Compound	Symmetry	Case	experiment	Functional	Computed bandgap energy [eV]
AgCuCdSnSeS3	P1, triclinic	-1.5% biaxial strain in the (010) plane	-	HISS	1.70
CdBeZn2S4	P3m1	+2.25% shear strain between [1-100] and [0001]	-	DFT (PBEsol)	1.78
4H-SiC	-	+0.8% uniaxial strain along [11-20]	unstrained SiC (4H polytype, P63mc): band gap = 3.26 eV	GLLB-SC	3.56
FePtNi2	F222, orthorhombic	-	-	HISS	0.00
ordered MgSe0.4Te0.6	I-4m2, tetragonal	-	-	DFT (PBEsol)	2.12
ordered Mg0.25Cd0.5Hg0.25S	I-42m, tetragonal	-0.5% biaxial strain in the (001) plane	-	rev-vdW-DF2	1.09
ZrNbMo	Imma	-	-	optB86b-vdW	0.00
FrRb2Ag3As2	R-3m, rhombohedral	on the lattice of FrRb2Ag3Sb2	-	MS2	1.38
InPS3	Immm, orthorhombic	-	-	r2SCANh	2.27
Ba2Nb2O7	C2/m, monoclinic	at 4 GPa	-	r2SCAN meta-GGA	4.36
LiSr2AgSb2	P-6m2, hexagonal	-	-	r2SCAN+D4	0.63
ordered KCuSe0.25S0.75	Imm2, orthorhombic	+2.4% biaxial strain in the (010) plane, other dimensions held	-	r2SCAN+D3(BJ)-ATM	0.58
Ti3Cu	Pm-3n, cubic	on the lattice of Ti3Pd	-	HSE06 hybrid DFT	0.00
Sc2AlN3	P-3m1, trigonal	+2.4% biaxial strain in the (0001) plane, other dimensions held	-	HSE06 hybrid DFT	1.44
SrAg5	F-43m	at 2 GPa	-	DFT-LDA	0.00
Ge3Se4O2	P1, triclinic	+2.4% biaxial strain in the (010) plane	-	HSE06 hybrid DFT	2.14